## TlSbO2 [C2/c, No. 15], (010) slab
HSE06, with the vacuum from r²SCAN+rVV10 results
HSE06-calculated ionization energy (IE): 4.82 eV
E_vac − E_CBM (HSE06, most stable face): 3.04 eV

## NdCoSi2 [Cmcm, No. 63], (110) slab
RPBE results
DFT (RPBE) adsorption energy for H*: -0.27 eV
DFT (RPBE) adsorption energy for N*: -0.50 eV
RPBE adsorption energy difference E_ads(H) − E_ads(N): 0.23 eV

## Ta2NbBi [P4/mmm, No. 123]
r²SCAN+rVV10 results
net spin moment: 0.00 μB/atom

## RbZrRh5As2 [P4/mmm, No. 123], (001) slab
DFT (PBE) results
work function φ: 1.38 eV

## Zn2GeS4 [I-4, No. 82]
HSE06 hybrid DFT results
computed bandgap: 3.14 eV

## Hf3SnB [Pm-3m, No. 221], (310) slab
r²SCAN+rVV10 results
surface energy γ: 2.16 J/m2

## NbO2Cl [P21/m, No. 11]
r²SCAN+D4 results
net spin moment: 0.00 μB/atom

## a hole in MgO at strains of +2% and −1%
HSE with exact exchange tuned to Koopmans' condition for each design results
self-localisation energy: 0.381 eV
migration barrier: 0.126 eV
photoionization energy of the trapped carrier: 1.80 eV
remaining energy (after removal of the hole): 0.000 eV

## Mg2TiNi2 [P4/mmm, No. 123]
r2SCAN meta-GGA results
volume: 15.4 Å3/atom

## AcPdSi [I41md, No. 109], (101) slab
r2SCAN meta-GGA results
surface energy γ: 1.20 J/m2

## Y2Ni6In [I41/amd, No. 141]
r2SCAN meta-GGA results
density ρ: 8.16 g/cm3
cohesive energy: 4.63 eV per atom
density of states at the Fermi energy: 0.834 per eV per atom

## NaLaBe4N4 [I422, No. 97]
r2SCAN meta-GGA results
computed bandgap: 2.24 eV

## Hf2Ga3 [Fdd2]
r2SCAN meta-GGA results
volume: 17.4 Å3/atom
measured: volume 17.53 Å³/atom (diffraction)

## β-WB
r2SCAN meta-GGA results
net spin moment: 0.00 μB/atom

## Tm3Cu4Si4 [Immm, No. 71]
r2SCAN meta-GGA results
volume: 16.7 Å3/atom

## normal spinel MgIn2S4
r2SCAN meta-GGA results
density ρ: 4.03 g/cm3
decomposition energy (negative if stable): -19 meV atom⁻¹
cohesive energy: 3.66 eV per atom
measured: density 4.132 g/cm³ (spinel, X-ray density)

## GaSb, doped with 10^19.72 cm⁻³ Be, grown at 700 °C with anion share 1
VASP (PBEsol) results
log₁₀ of the free-hole density nh in cm⁻³: 19.73
log10 of the compensating charge concentration in cm⁻³: 15.5
log10 concentration at the solubility limit (at./cm³): 20.56
chemical-potential supersaturation: -0.478 eV

## Mg10Pd9Au2 [I4/mmm, No. 139], (001) slab
r2SCAN meta-GGA results
work function φ: 4.86 eV

## Li3SbS4 [P-43m]
HSE06 hybrid DFT results
computed Eg^dir: 3.85 eV

## Ca3SiO5 [P4/ncc, No. 130]
r2SCAN meta-GGA results
net spin moment: 0.00 μB/atom

## Zr2Sb [I4/mmm, No. 139]
r2SCAN meta-GGA results
density ρ: 7.42 g/cm3
decomposition energy (negative if stable): -26 meV atom⁻¹
cohesive energy: 5.39 eV per atom
density of states at the Fermi energy: 0.64 per eV per atom

## BaSrIr [F-43m, No. 216], (111) slab
DFT (PBE) results
surface energy γ: 0.40 J/m2

## SrNiGe [Pnma, No. 62]
r2SCAN meta-GGA results
density ρ: 5.38 g/cm3
decomposition energy (negative if stable): -32 meV atom⁻¹
cohesive energy: 3.99 eV per atom
density of states at the Fermi energy: 0.54 per eV per atom

## W2CO2 [P-6m2, No. 187]
r2SCAN meta-GGA results
volume: 11.3 Å3/atom